First-principles data

Formula & Space group & System & Method & Remark & Result & measured \\
\hline
BaMn2As2O & No. 123 & - & DFT-PBEsol & - & enthalpy of formation -0.93 eV atom⁻¹ & - \\
beryllium zinc sulfide (BeZnS2) & No. 8 & - & PET-MAD-S 1.6+D3(BJ) (machine-learned potential) & - & average volume per atom 16.6 Å3/atom & - \\
lead tin selenide (PbSnSe2) & No. 129 & - & GAM & - & average volume per atom 32.8 Å3/atom & - \\
intermetallic Li2AgAl & No. 216 & - & DFT-r2SCAN & - & average volume per atom 15.4 Å3/atom & volume 16.00 Å³/atom (diffraction) \\
Zn2Hg4Se5Te & No. 156 & +3% biaxial strain in the (10-10) plane, other dimensions held & Stillinger-Weber (force field) & - & lowest zone-center optical phonon frequency (negative if imaginary) 23.19 cm-1 & - \\
Y2NiZnSi2 & Pmm2 & - & DFT-HSE06 & - & average DOS within approximately ±0.2 eV of the Fermi level 0.406 states/eV per atom; Hill shear modulus 56.39 GPa; Hill Young's modulus E_H 141.8 GPa; Poisson's ratio ν_H in the Hill approximation 0.258; aggregate compressional wave velocity V_P 5.754 km/s; polycrystalline transverse sound velocity 3.288 km/s & - \\
CdZn2SeTe2 & No. 3 & +2.4% uniaxial strain along [010], other dimensions held & DFT-r2SCAN & without LO-TO splitting & highest phonon wavenumber at q = 0 (without LO–TO splitting) 191 cm-1 & - \\
SnCdSeTe & No. 31 & - & optB86b-vdW & doubtful: it includes the strain energy of another functional's geometry & enthalpy of formation -0.37 eV atom⁻¹ & - \\
lanthanum tungsten nitride (LaWN3) & No. 26 & - & DFT-PBEsol & - & enthalpy of formation -1.13 eV atom⁻¹ & - \\
La5Si2O12 & No. 12 & - & optB88-vdW & - & average DOS within approximately ±0.4 eV of the Fermi level 0.573 states/eV per atom & - \\
PtCu3Ag2 & P-3m1 & on the lattice of NiCu3Ag2 & DFT-PBEsol & - & average DOS within approximately ±0.2 eV of the Fermi level 0.317 states/eV per atom & - \\
MgCd7SSe7 & No. 156 & - & DFT-HSE06 & without LO-TO splitting & highest phonon wavenumber at q = 0 (without LO–TO splitting) 304 cm-1 & - \\
intermetallic MgTi5 & No. 187 & - & MS-PBEl & - & average volume per atom 18.2 Å3/atom & - \\
SiCO4 & No. 1 & - & DFT-PBEsol & - & orientationally averaged electronic relative permittivity ε_r,∞ 2.471; n_∞ (orientational average) 1.572 & - \\
CaHOF & No. 160 & +1.6% biaxial strain in the (0001) plane & DD-r²SCANH & - & calculated E_g (direct) 9.568 eV & - \\
Hg4STe2Se & No. 8 & - & Stillinger-Weber (force field) & - & average volume per atom 29.9 Å3/atom & - \\